Calculated properties

[LAK] CuPt₂CoAl₄ [Cmmm, #65]: computed energy gap = 0.00 eV
[SevenNet-l3i5 (machine-learned potential)] MoRu2Al6 [Fmmm], -0.5% biaxial strain in the (001) plane: strain-induced change in total energy = 0.517 meV per atom, average in-plane stress (σ_xx + σ_yy)/2 (tensile > 0) = -1.111 GPa
[PET-OMAD-S (machine-learned potential)] B4NP2As [Pm]: incompressibility = 177 GPa
[PBEsol] EuCd [Pnma, #62]: calculated density = 7.379 g/cm3, mean nearest-neighbour (NN) spacing = 3.162 angstrom, cell parameter a = 7.472 angstrom, lattice constant b = 5.034 angstrom, c-axis length = 6.326 angstrom, average nearest-neighbor distance at the 9-coordinate Cd site = 3.254 angstrom
[LDA] ordered Sr₀.₅Ca₀.₅Se₂ [P4/nbm, #125] (remark: doubtful: the gap is so narrow that the bands may be inverted): m_e* = 0.38 m0
[PET-OMat-S (machine-learned potential)] tantalum diboride [R-3m, #166]: incompressibility = 265 GPa [observed: TaB2 (AlB2-type hexagonal, P6/mmm): bulk modulus 336.3 GPa (powder, equation of state from high-pressure X-ray diffraction)]
[HSE06] In₆BAsP₂Sb₄ [Cm, #8]: computed lowest direct bandgap = 0.166 eV
[r2SCAN+SOC] W₃Au [Pm-3n, #223] (remark: doubtful): density of states within about 0.2 eV of the Fermi energy = 0.647 states/eV per atom
[HSE06] Sr2NiTeO6 [Immm], spins 120° spiral: magnetization M = 0.00 Bohr magnetons per atom
[rev-vdW-DF2] ordered WSe₁.₂₅Te₀.₇₅ [Cm, #8]: mean atomic volume = 22.5 Å^3/atom
[HSE06] RuPtAl2 [P4/mmm]: density of states within about 0.2 eV of the Fermi energy = 0.110 states/eV per atom
[DSH] C₁₀H₈N₂S₂ [P2₁/c, #14], at 1.5 GPa: computed energy gap = 4.60 eV
[PBEsol] Ti₄CoNi₃ [Cm, #8]: enthalpy of formation = -0.41 eV per atom
[r2SCAN] Sr3BiO6 [R-3], +0.5% uniaxial strain along [0001]: mean atomic volume = 16.6 Å^3/atom
[PBEsol] Ti₂NbCu₁₂ [I4/m, #87], at 10 GPa: mean atomic volume = 11.7 Å^3/atom
[PBEsol] IrPd₂ [I4/mmm, #139]: Debye temperature Θ_D from the average sound velocity = 345.2 K
[evGW0@r2SCAN] Sr2ScNbO6 [I4/m]: computed lowest direct bandgap = 5.097 eV
[r2SCAN] ZrCo₅NiGe₆ [Cmm2, #35], -1% biaxial strain in the (010) plane: density of states within about 0.4 eV of the Fermi energy = 0.581 states/eV per atom, near-E_F spin polarization = 2.87 %, maximum atom-resolved spin moment = 0.490 μ_B, strain-induced change in total energy = -10.80 meV per atom, average in-plane stress (σ_xx + σ_yy)/2 (tensile > 0) = -1.567 GPa
[SCAN+rVV10] Cs₄ZnCdSb₂H₂ [Pm, #6], -1% uniaxial strain along [001]: computed lowest direct bandgap = 1.422 eV
[PBEsol] Fe₄CoIn₂ [R-3m, #166], +1.5% uniaxial strain along [0001]: magnetization M = 1.43 Bohr magnetons per atom
[r2SCAN] In2Ga3P5 [Imm2], +1.6% biaxial strain in the (100) plane: orientationally averaged effective hole mass (harmonic average) = 0.229 m0, strain-induced change in total energy = 5.984 meV per atom, average in-plane stress (σ_xx + σ_yy)/2 (tensile > 0) = 2.635 GPa
[HSE06] α-ThSi2-type lanthanum disilicide: enthalpy of formation = -0.71 eV per atom [observed: formation enthalpy -44.4 kcal/mol (298 K)]
[r2SCAN] TiCrC [R3m]: calculated density = 5.401 g/cm3, mean nearest-neighbour (NN) spacing = 1.998 angstrom, cell parameter a = 5.866 angstrom, c-axis length = 13.85 angstrom, average nearest-neighbor distance at the 3-coordinate Cr site = 1.950 angstrom
[SCAN] SiBi₄Te₇ [P-3m1, #164]: computed lowest direct bandgap = 0.533 eV